[hybrid DFT (HSE06)] Se [P3_121]: calculated minimum direct band gap = 1.048 eV [lab value: smallest direct gap 1.95 eV (at an unstated temperature)]
[DFT (r2SCAN)] GaAl2N3 [Pmmn]: calculated minimum direct band gap = 3.454 eV [lab value: GaAl2N3 (alloy, P63mc): band gap 4.87 eV (film, optical transmittance and reflectance)]
[GW (G0W0@PBE)] vacancy-ordered double perovskite Rb2SnCl6, +3% uniaxial deformation along [110]: calculated minimum direct band gap = 5.030 eV [lab value: unstrained Rb2SnCl6 (Fm-3m): optical gap 4.42 eV (powder, diffuse reflectance)]
[DFT-LDA] Ge5SiN8 [F-43m]: calculated minimum direct band gap = 1.790 eV